Formula & Symmetry & Case & Functional & Remark & Top optical phonon [cm⁻¹] & measured \\
\hline
Zn4S3Se & P-4m2 & - & r2SCAN & without LO-TO splitting & 330 & - \\
MoSSe & Cm, No. 8 & +2.25% equibiaxial strain in (100) & HSE06+D3(BJ) & without LO-TO splitting & 456 & MoSSe (Janus 2H-type monolayer, P3m1): highest zone-centre phonon 441 cm⁻¹ (monolayer, 298 K, Raman) \\
Ca$_3$BN$_3$ & P4/mmm, No. 123 & - & PET-MAD-S 1.6 (machine-learned potential) & without LO-TO splitting & 1657 & - \\
KAgSnCl6 & P312 & - & LDA & without LO-TO splitting & 289 & - \\
LaTi$_2$PdAu & I4mm, No. 107 & - & HSE06 & without LO-TO splitting & 242 & - \\
TaPd$_3$ & Pmmn, No. 59 & - & MACE-MPA-0 (machine-learned potential) & without LO-TO splitting & 197 & - \\
Ga$_3$AlPAs$_3$ & Pmm2, No. 25 & - & PBEsol & without LO-TO splitting & 412 & - \\
MgZn$_3$Se$_4$ & R3m, No. 160 & - & HSE06 & without LO-TO splitting & 319 & - \\
AlBrI$_2$ & Cm, No. 8 & - & HSE06+D3 & without LO-TO splitting & 445 & - \\
MgPd$_2$Cd$_3$ & P6/mmm, No. 191 & lattice fixed to that of MgPd$_2$Zn$_3$ & PBEsol & without LO-TO splitting & 378 & - \\
ZrGa$_2$ & P6/mmm, No. 191 & +1.5% shear, axes [0001] and [11$\bar{2}$0] & SOGGA & without LO-TO splitting & 303 & - \\
W$_3$Ge$_5$As & C2, No. 5 & - & PET-MAD-S 1.6 (machine-learned potential) & without LO-TO splitting & 260 & - \\
A15 Fe & Pm-3n & -1.2% biaxial strain in the (001) plane & MACE-MPA-0 (machine-learned potential) & without LO-TO splitting & 272 & - \\
CaRu$_2$GeAs & I4mm, No. 107 & - & HSE06 & without LO-TO splitting & 292 & - \\
ZnSbAs$_2$ & Cm, No. 8 & - & PBEsol & without LO-TO splitting & 209 & - \\
SrO2 & Cmcm & - & r2SCAN & without LO-TO splitting & 888 & SrO2 (I4/mmm): highest zone-centre phonon 865 cm⁻¹ (powder, Raman) \\
InAl2As2Bi & P3m1 & - & PBEsol+D3(BJ) & without LO-TO splitting & 364 & - \\
NbRuZn$_2$ & P4/mmm, No. 123 & - & HSE06 & without LO-TO splitting & 267 & - \\
CdHg6S7 & R3m & - & r2SCAN & without LO-TO splitting & 287 & - \\
Ag$_2$BiAsO$_6$ & C2, No. 5 & -1.2% strain applied along the [100] axis & r2SCAN & without LO-TO splitting & 641 & - \\
Sr$_3$PbSe$_4$ & P4/mmm, No. 123 & -1% equibiaxial strain in (001) & PBEsol & without LO-TO splitting & 155 & - \\
LaRhPoO$_6$ & P312, No. 149 & - & HSE06 & without LO-TO splitting & 662 & - \\
stannite Cu$_2$HgGeS$_4$ & - & - & r2SCAN & without LO-TO splitting & 373 & - \\
CoCuTi$_2$ & Imm2, No. 44 & - & r2SCAN & without LO-TO splitting & 296 & - \\